CsNiI3 in P63/mmc, No. 194 by r2SCANh → computed band gap Eg 2.39 eV; vs measured: optical gap = 1.47 eV (powder, diffuse reflectance)